Sc₂Pt₂In (space group P4/mbm), (1 0 1) face, 12.1 Å thick layer
functional: r²SCAN
remark: doubtful
electronic density of states near the Fermi level (within about 0.2 eV): 0.634 states/eV per atom

UB₂O₆ (uranyl metaborate), Be_B center in a sheet, 1 of 6 replaced
functional: N12
ionization energy: 8.0 eV

La₃Al₄Ge₂ (space group C2/m), (0 1 0) face, 8.6 Å thick layer
functional: PBEsol
nearest-neighbor distance averaged over all atoms: 2.728 Å
separation of the film's two opposite outermost atomic planes: 6.805 Å
minimum distance between any two atoms: 2.454 Å

HfTiCu (space group I4mm), (1 1 0) face, 4.3 Å thick layer
functional: r²SCAN
work function φ: 4.0 eV

Li₆PO₅Br (space group F4̄3m), V_P× center, calculated in a cell of 52 atoms
functional: PBEsol+SOC
total spin magnetic moment of the cell: 4.998 Bohr magnetons
largest single-site spin moment (m_max): 0.982 Bohr magnetons
maximum absolute local orbital moment: 0.019 Bohr magnetons

TaNb₁₂Sb₃ (space group Pmmm), Sb_Nb× center (site 2 of 5), calculated in a cell of 32 atoms
functional: r²SCAN
average displacement of first-nearest-neighbor atoms away from the defect site: 0.043 Å
displacement d_max of the most displaced host atom: 0.161 Å

Cu₅In (space group Cmmm), Ni_Cu center (site 1 of 3), 1 of 30 replaced
functional: r²SCAN
electronic density of states near the Fermi level (within about 0.4 eV): 0.312 states/eV per atom

chalcopyrite silver aluminium selenide, Te_Se center, 1 of 16 replaced
functional: HSE06
calculated largest spacing between adjacent energy levels near the Fermi level: 2.234 eV
calculated ε(lowest unoccupied) − ε(highest occupied): 2.234 eV
observed: undoped AgAlSe2 (I-42d): band gap 2.55 eV

YTiNbIr2 (space group I-4m2), (100) surface, 4.3 Å film
functional: r²SCAN
calculated band gap: 0.0 eV

Ba₂Sr₃In₅Sn (space group P6̄m2), V_Sr× center (5-fold site), pure-element reservoirs, 33-atom supercell
functional: PBEsol
defect formation energy: 2.0 eV

FrCrSe₂ (space group R3m)
functional: PBEsol
magnetic moment per atom: 0.8 μ_B/atom

SrPb₃Ge₂Se₈ (space group C2)
functional: r²SCAN
average distance between Sr and its 8 nearest neighbours: 3.275 Å
average distance between Pb and its 8 nearest neighbours: 3.298 Å